DFT (r2SCAN) predicts that cubic ordered V₃Ga₀.₅Al₀.₅ (#200) has an interband ε2 (3 eV) of 19 and an interband ε2 (5 eV) of 9.9.
hybrid DFT (HSE06) gives monoclinic thallium silver hafnium telluride Tl₂Ag₂HfTe₄ (#12) a theoretical least direct gap of 0.61 eV, a theoretical band gap with spin-orbit coupling of 0.49 eV and a theoretical least direct gap with spin-orbit coupling of 0.51 eV.
DFT (r2SCAN) gives tetragonal lithium platinum phosphide Li₂PtP₂ (#127) a plasma frequency of 3.80 eV, a rms Fermi velocity of 5.76 ×10⁵ m/s, a resistivity times mean free path of 22.0 ×10⁻¹⁶ Ω m², a lowest plasma frequency of 2.71 eV, a highest plasma frequency of 4.24 eV and a resistivity times mean free path along best axis of 18.4 ×10⁻¹⁶ Ω m².
DFT (r2SCAN) gives AgIO4 (I41/a) a distance to the next valence band of 0.06 eV.
DFT (r2SCAN) gives hexagonal Ti₆SiBi₂ (#189) a nearest neighbours (Ti–Si) of 2.50 Å and a nearest neighbours (Ti–Bi) of 2.83 Å.
DFT (r2SCAN) predicts that hexagonal Zr-Ti-Al compound Zr₂TiAl₃ (#194) has a unscreened plasma energy of free electrons of 2.29 eV, a least unscreened plasma energy over polarisations of 1.99 eV, a lowest plasmon of 16.35 eV, a sunlight absorbed by an opaque piece of 43 %, a daylight through a 10 nm film of 23 % and a width of hyperbolic range of 0.00 eV.
r2SCAN+rVV10 shifted to the HSE06 gap predicts that monoclinic silver scandium neptunium selenide Ag₂Sc₂NpSe₆ (#12) has a theoretical onset above band gap of 0.20 eV, an onset of direct absorption at 10 per μm of 2.49 eV, a direct absorption at 589 nm of 2.3 per μm and an efficiency of an ideal solar cell 0.5 μm thick by direct absorption of 22.3 %.
DFT (r2SCAN) gives triclinic HfK₄Sb₂F₁₄ (#2) an electrons per atom (filled shells, Sb 5p) of 1.2, a band centre from the valence band top (filled shells, Sb 5p) of -3.41 eV, an electrons per atom (filled shells, F 2p) of 5.6 and a band centre from the valence band top (filled shells, F 2p) of -2.95 eV.
DFT (r2SCAN) gives Sc6BiSb3As2 (C2/m) a permittivity at 633 nm (ε1) of 8.1 and a permittivity at 633 nm (ε2) of 15.
DFT (r2SCAN) gives MgZn5Al (Pnma) a plasma frequency of 4.98 eV, a rms Fermi velocity of 7.99 ×10⁵ m/s, a resistivity times mean free path of 17.0 ×10⁻¹⁶ Ω m², a lowest plasma frequency of 4.49 eV, a highest plasma frequency of 5.34 eV and a resistivity times mean free path along best axis of 15.3 ×10⁻¹⁶ Ω m².
DFT (r2SCAN) predicts that monoclinic Sc-Co-Ga compound Sc₄CoGa (#15) has a mean Bader basin volume (Sc) of 14.9 Å³, a mean Bader basin volume (Co) of 26.0 Å³ and a mean Bader basin volume (Ga) of 37.2 Å³.
DFT (r2SCAN) predicts that tetragonal hafnium zirconium niobium oxide HfZr₂NbO (#123) has a theoretical band gap with spin-orbit coupling of 0.00 eV.
DFT (r2SCAN) gives monoclinic AgH₂F₃ (#15) a density of 4.53 g/cm³.
DFT (r2SCAN) gives trigonal Y-Ag-Ga-Al compound YAgGa₂Al₂ (#164) a field gradient Vzz (Y) of 0.32 ×10²¹ V/m², a field gradient's asymmetry (Y) of 0.00, a field gradient Vzz (Ag) of -2.23 ×10²¹ V/m², a field gradient's asymmetry (Ag) of 0.00, a field gradient Vzz (Ga) of 7.62 ×10²¹ V/m² and a field gradient's asymmetry (Ga) of 0.00.
DFT (r2SCAN) gives tetragonal Sc-Ag-Zn compound ScAg₂Zn (#119) a quadrupole coupling size (Zn) of 5.46 MHz and a highest NQR line (Zn) of 1.64 MHz.
r2SCAN+rVV10 shifted to the HSE06 gap predicts that C14H11ClN2O4S (P21) has a refractive index at 589 nm (along b) of 1.73, a refractive index at 589 nm (at 24° from c) of 1.81 and a refractive index at 589 nm (at 38° from a) of 1.97.
DFT (r2SCAN) predicts that CuIn4SnS8 (R3m) has a nearest neighbours (Cu–S) of 2.34 Å, a nearest neighbours (In–S) of 2.48 Å and a nearest neighbours (Sn–S) of 2.65 Å.
hybrid DFT (HSE06) predicts that orthorhombic iridium tetrafluoride (#64) has a theoretical band gap of 1.73 eV.
DFT (r2SCAN) gives cubic Zr-V-W compound ZrV₄W (#216) an electrons per atom (filled shells, Zr 4d) of 3.2, a band centre from the Fermi level (filled shells, Zr 4d) of -1.41 eV, an electrons per atom (filled shells, V 3d) of 4.0, a band centre from the Fermi level (filled shells, V 3d) of -1.16 eV, an electrons per atom (filled shells, W 5d) of 5.0 and a band centre from the Fermi level (filled shells, W 5d) of -1.48 eV.
DFT (r2SCAN) predicts that Ti2Fe2Pt2GaAl (P-4m2) has a plasma frequency of 2.93 eV, a rms Fermi velocity of 3.78 ×10⁵ m/s, a resistivity times mean free path of 22.4 ×10⁻¹⁶ Ω m², a lowest plasma frequency of 2.89 eV, a highest plasma frequency of 3.01 eV and a resistivity times mean free path along best axis of 21.5 ×10⁻¹⁶ Ω m².
DFT (r2SCAN) predicts that monoclinic Fe₂Ho₂Si₂C (#12) has an elastic constant (C46) of 5.5 GPa.
DFT (r2SCAN) predicts that orthorhombic barium palladium germanide Ba₃Pd₃Ge (#63) has a formation energy of -0.60 eV/atom.
r2SCAN+U gives triclinic silver manganese gold chloride Ag₂MnAuCl₈ (#2) a mean Bader charge (Ag) of 0.71 e, a mean Bader charge (Mn) of 1.58 e, a mean Bader charge (Au) of 0.85 e and a mean Bader charge (Cl) of -0.48 e.
DFT (r2SCAN) gives orthorhombic lanthanum thorium nitride LaTh₃N₄ (#65) a unscreened plasma energy of free electrons of 4.84 eV, a least unscreened plasma energy over polarisations of 4.68 eV, a lowest plasmon of 2.25 eV, a width of clear window above plasmon of 0.00 eV, a plasmonic quality −ε1/ε2 at 633 nm of 1.5 and a sunlight absorbed by an opaque piece of 37 %.
Experimentally, Y2Co12P7 (P-6) has a saturation moment per atom of 0.1762 μB (powder, 1.4 K, pulsed-field magnetisation up to 56 T). DFT (r2SCAN) gives hexagonal yttrium cobalt phosphide Y₂Co₁₂P₇ (#174) a net magnetic moment of 0.44 μB/atom.
r2SCAN+rVV10 predicts that rhombohedral rubidium indium aluminum bromide RbInAl₂Br₈ (#148) has a formation energy of -1.34 eV/atom.
DFT (r2SCAN) predicts that tetragonal europium iron silicide EuFe₂Si₂ (#139) has a states at the Fermi level of 0.67 per eV per atom.
DFT (r2SCAN) predicts that trigonal V₃TiC₂As₂ (#156) has an electrons per atom (filled shells, Ti 3d) of 2.9, a band centre from the Fermi level (filled shells, Ti 3d) of -3.00 eV, an electrons per atom (filled shells, V 3d) of 3.9, a band centre from the Fermi level (filled shells, V 3d) of -2.89 eV, an electrons per atom (filled shells, C 2p) of 3.3 and a band centre from the Fermi level (filled shells, C 2p) of -4.31 eV.
DFT (r2SCAN) gives monoclinic OsTl₂O₂F₄ (#12) a distance to the next valence band of 1.27 eV.
DFT (r2SCAN) gives La2MnRh3Sn4 (P-4m2) a largest spin moment within a sphere of 3.98 μB.
DFT (r2SCAN) predicts that tetragonal tantalum niobium antimonide TaNb₄Sb₄ (#87) has a mean Bader basin volume (Ta) of 18.0 Å³, a mean Bader basin volume (Nb) of 16.5 Å³ and a mean Bader basin volume (Sb) of 27.0 Å³.
r2SCAN+rVV10 gives I-copper tungsten selenide a bulk over shear modulus of 1.50, a longitudinal sound speed of 2.95 km/s, a transverse sound speed of 1.75 km/s, a mean sound speed of 1.94 km/s, a Debye temperature of 202 K and a minimum lattice thermal conductivity of 0.44 W/(m K).